DFT results

Compound & Symmetry & System & Method & Remark & Result & experiment \\
\hline
tetragonal In$_2$PAs & P$\bar{4}$m2 & at 1 GPa & SevenNet-l3i5 (machine-learned potential) & - & lowest q = 0 optical phonon frequency ν$_{opt}$ (minus sign if imaginary) 59.82 cm^-1 & - \\
tetragonal VIr$_2$NiSi$_4$ & P4/mmm & - & PET-OMat-S (machine-learned potential) & - & lowest q = 0 optical phonon frequency ν$_{opt}$ (minus sign if imaginary) 51.70 cm^-1 & - \\
zinc-blende aluminum monophosphide & - & -1.5% [110] uniaxial strain & DFT (PBEsol) & - & lowest q = 0 optical phonon frequency ν$_{opt}$ (minus sign if imaginary) 437.6 cm^-1; orientationally averaged electronic relative permittivity ε$_r$,∞ 8.298; direction-averaged n(0) 2.881 & unstrained AlP (F-43m): electronic permittivity 7.54; unstrained AlP (zincblende, F-43m): refractive index 3.027 (300 K) \\
orthorhombic CdZn$_3$O$_4$ & Amm2 & (001) in-plane biaxial strain of +1.5% & DFT (PBE) & - & lowest q = 0 optical phonon frequency ν$_{opt}$ (minus sign if imaginary) 62.77 cm^-1 & - \\
GeSiO4 & P21 & -1.5% biaxial strain in the (001) plane & rigid-ion Morse (force field) & - & lowest q = 0 optical phonon frequency ν$_{opt}$ (minus sign if imaginary) 54.28 cm^-1 & - \\
In3GaSe4 & I-42m & - & DFT-LDA & - & lowest q = 0 optical phonon frequency ν$_{opt}$ (minus sign if imaginary) -37.77 cm^-1 & - \\
orthorhombic Bi$_2$TiScO$_6$ & Amm2 & - & MACE-MPA-0 (machine-learned potential) & doubtful: it relaxed to a cell whose proportions differ from the given one's by over 8% & lowest q = 0 optical phonon frequency ν$_{opt}$ (minus sign if imaginary) -36.57 cm^-1 & - \\
MgZnSSe & P3m1 & - & PET-OMAD-S (machine-learned potential) & - & lowest q = 0 optical phonon frequency ν$_{opt}$ (minus sign if imaginary) 37.84 cm^-1 & - \\